DFT results

DFT (r2SCAN) run on In₃Al₃P₄Sb₂ in P1, neutral antisite indium on the antimony sublattice (In_{Sb}) (next to 1 Al and 3 In), 24-atom supercell finished: average outward relaxation of the first-neighbor shell around the defect = -0.006 Å, maximum host-atom displacement Δr_max = 0.132 Å
r2SCAN+SOC run on CaIn5O8 in F-43m (remark: doubtful: the k-mesh, or the interpolation on it, may be too coarse) finished: N(E) within ~0.4 eV of EF = 0.101 states/eV per atom
DFT (PBEsol) run on TiW₆ in R-3 finished: N(E) within ~0.2 eV of EF = 0.496 states/eV per atom
HSE12s run on Sc₂Te in C2/m finished: computed bandgap energy = 0.00 eV
DFT (PBEsol) run on TaW₂Mo₄(110) surface in I4mm, 8.9 Å thick layer finished: work function Φ = 4.73 eV
MACE-MPA-0 (machine-learned potential) run on WRu2Si in P4/mmm finished: E_form = -0.35 eV atom⁻¹
DFT (PBEsol) run on RhPt₂Sn₄(10-11) surface in R-3m, 7.2 Å thick layer finished: work function Φ = 4.27 eV
BEEF-vdW run on FeNb₂S₆ in Cm finished: computed bandgap energy = 1.18 eV
PBEsol+SOC run on lead in I4₁/amd finished: N(E) within ~0.4 eV of EF = 0.589 states/eV per atom
r2SCAN+SOC run on Pd₁₂In₃Sn in P4/mmm, indium-site lead (Pb_{In}) (site 1 of 2), 1 of 6 replaced (remark: doubtful: it includes the strain energy of another functional's geometry) finished: substitution energy = 0.75 eV
DFT (LDA) run on VFeCoGa in F-43m finished: N(E) within ~0.4 eV of EF = 1.009 states/eV per atom, spin polarisation near the Fermi level = 30.48 %, maximum local spin moment = 0.523 Bohr magnetons
TM run on Ga12Al4AsN13P2 in P3m1, far pair (remark: doubtful: it includes the strain energy of another functional's geometry) finished: energy of the pair relative to the two isolated defects = -1.370 eV
optB88-vdW run on CaYRhPd in F-43m, Au substituting for Pd, 1 in 8 (remark: doubtful: it includes the strain energy of another functional's geometry) finished: substitution energy = -0.18 eV
hybrid DFT (HSE06) run on Hg₂GeTe₄ in Fmm2 (remark: doubtful: a label or description may not fit the structure that was computed) finished: a = 9.186 Å, cell length b = 9.190 Å
DFT (r2SCAN) run on Sc3Ru2Au in P4/mmm, neutral C interstitial, 24-atom cell finished: N(E) within ~0.4 eV of EF = 0.419 states/eV per atom
hybrid DFT (HSE06) run on W2Mo2P5As3 in Cm, neutral As vacancy (next to 2 Mo, 1 P and 1 W), 36-atom cell, from the pure elements (remark: doubtful: it includes the strain energy of another functional's geometry) finished: defect formation enthalpy ΔHf = 3.60 eV
DFT (r2SCAN) run on Ti₃IrRh₂ in P4/mmm finished: volume per atom = 14.8 Å³ per atom
DFT (r2SCAN) run on Ba₂Mn₂As₂O in C2/m, oxygen-site chlorine (Cl_{O}), 1 of 4 replaced (remark: doubtful) finished: cell spin magnetic moment = 0.001 Bohr magnetons, maximum local spin moment = 4.012 Bohr magnetons
N12 run on ZrTa₃C₄ in Pmmm, neutral tantalum vacancy (V_{Ta}) (site 1 of 2), 32-atom supercell (remark: doubtful) finished: N(E) within ~0.4 eV of EF = 0.265 states/eV per atom
DFT (r2SCAN) run on RuOsTe₄(110) surface in P2/m, 9.6 Å thick layer finished: IP = 4.65 eV
DFT (PBEsol) run on Fe₁₂Al₃Ga in Imm2 finished: volume per atom = 11.6 Å³ per atom
vdW-DF-cx run on SrTcO₃ in Imma, neutral oxygen vacancy (V_{O}) (4-fold site), 30-atom supercell finished: N(E) within ~0.4 eV of EF = 0.555 states/eV per atom
TASK run on SrMgZn2 in R-3m, (11-20) surface, 4.6 Å film finished: work function Φ = 3.07 eV
DFT (r2SCAN) run on CuNiSbS3 in P212121, (010) surface, 11.1 Å film finished: γ_surf = 0.66 J/m^2
MACE-MPA-0 (machine-learned potential) run on Ti₄PbSiN₂ in P2/m finished: formation energy referenced to the R-3m phases of Ti₂PbN and Ti₂SiN = 39.18 meV atom⁻¹
DFT (PBEsol) run on Sr₃CaAl₈ in P3m1, neutral nitrogen interstitial defect (Nᵢ), 36-atom cell, chemical potentials of the pure elements finished: defect formation enthalpy ΔHf = -0.85 eV
r2SCAN+D3(BJ)-ATM run on La₂AsSb in P4/mmm finished: volume per atom = 32.2 Å³ per atom
HSE06+D3 run on CdClI in P2₁/m finished: computed smallest valence-to-conduction band gap at the same k-point = 3.533 eV
optB86b-vdW run on AsP in P2₁/m finished: computed bandgap energy = 0.00 eV; vs lab value: AsP (alloy, Cmce): band gap 0.23 eV (FTIR absorption)
hybrid DFT (HSE06) run on Sc₃As₂S, film with its surfaces parallel to the (010) planes, thickness ≈ 8 Å finished: N(E) within ~0.2 eV of EF = 0.245 states/eV per atom
DFT (PBEsol) run on CoIn in P6/mmm, indium-site zinc (Zn_{In}) (site 2 of 2), 1 of 18 replaced (remark: doubtful) finished: cell spin magnetic moment = 16.54 Bohr magnetons
DFT (r2SCAN) run on Mg₂Pd₄In₃ in P-3m1, palladium-site gold (Au_{Pd}) (14-fold site), 1 of 16 replaced finished: substitution energy = 0.42 eV